Calculated properties

[PET-OMAD-S (machine-learned potential)] GaP (space group R3̄m, no. 166): mean atomic volume = 20.1 Å3/atom; vs lab value: GaP (F-43m): volume 20.24 Å³/atom (diffraction)
[SevenNet-0 (machine-learned potential)] InGaScAlSe₆ (space group R3, no. 146): elastic modulus C44 = 12.74 GPa
[GGA-PBEsol] IrRhCu₆ (space group P6̄m2, no. 187), (0001) plane strained biaxially by +0.8%: ε⊥ (normal to the (0001) plane) = -0.612 %
[PET-OMat-S+D3(BJ) (machine-learned potential)] Li₃CuO₃ (space group P4₂/mnm, no. 136), (001) plane strained biaxially by +3%: strain energy Es = 6.524 meV per atom, mean in-plane stress σ∥ (positive = tensile) = 4.031 GPa
[LDA] CuGaSe₂ (space group P4/mmm, no. 123), +1.5% [001] uniaxial strain: density of states within about 0.2 eV of the Fermi energy = 0.402 states/eV per atom, mean carrier speed at the Fermi energy = 7.542 10⁵ m/s
[PBEsol0] zincblende SiC: computed band gap = 2.94 eV; vs lab value: band gap 2.36 eV (3C, 300 K)
[RPBE] zincblende GaAs, +3% [110] uniaxial strain (remark: without LO-TO splitting): highest Γ-point phonon frequency = 249 1/cm; vs lab value: unstrained GaAs (F-43m): highest zone-centre phonon 268.2 cm⁻¹ (far-infrared ellipsometry)
[PBE+D3(BJ)] ordered W₀.₅Mo₀.₅Se₂ (space group P6̄m2, no. 187): computed band gap = 0.78 eV; vs lab value: W0.5Mo0.5Se2 (monolayer, P63/mmc): optical gap 1.65 eV (monolayer, 12 K, photoluminescence)